rhombohedral Y2Sc2GaN5 (#166), neutral yttrium monovacancy, 30-atom cell, chemical potentials of the pure elements; PBEsol; formation energy: 8.65 eV
NiAs-type barium oxide (#194), (10-10)-oriented surface, 16.2 Å thick film; HSE06; surface energy: 0.62 J/m²
orthorhombic ordered Mg0.2Zn0.8O (#71), (010)-oriented surface, 6.4 Å thick film; HISS; theoretical smallest direct gap: 3.650 eV [experiment: Mg0.2Zn0.8O (alloy, Fm-3m): smallest direct gap = 4.73 eV (film, abstract says band gap)]
HfO2, (110) film, about 11 Å thick, with S for the outermost O; HSE12+SOC (remark: doubtful); ionization potential: 4.09 eV
rhombohedral Mg4Cu2Zn (#166); r2SCAN+D3(BJ)-ATM; formation energy: -0.02 eV per atom
monoclinic Co2Hf3Ge4 (#12), (010)-oriented surface, 6.0 Å thick film; HSEsol; theoretical band gap: 0.00 eV
gamma-CuTi-type TiAg, tantalum substitutional on titanium, 1/16 substitution; HSE06; substitution energy: 0.52 eV
orthorhombic CaTaNO2 (#26); PBEsol; bulk modulus: 160 GPa
trigonal YScCu2Ga2 (#164); PBEsol; bulk modulus: 98 GPa
cubic PtIn (#221); PBEsol; theoretical band gap: 0.00 eV
monoclinic rubidium rhodizonate (RbC3O3) (#12), neutral carbon self-interstitial, 28-atom supercell; PBEsol; reflectance at 589 nm: 25.47 %; refractive index at 589 nm: 1.484; extinction coefficient at 589 nm: 1.339; refractive index at 193 nm: 1.686; extinction coefficient at 193 nm: 0.342
monoclinic CsRbBi2S4 (#5), germanium substitutional on bismuth (site 2 of 2), dopant: Ge, 25%; r2SCAN; mean distance from the doped site to its 4 nearest neighbours: 2.234 Å; change in volume per atom: -4.671 %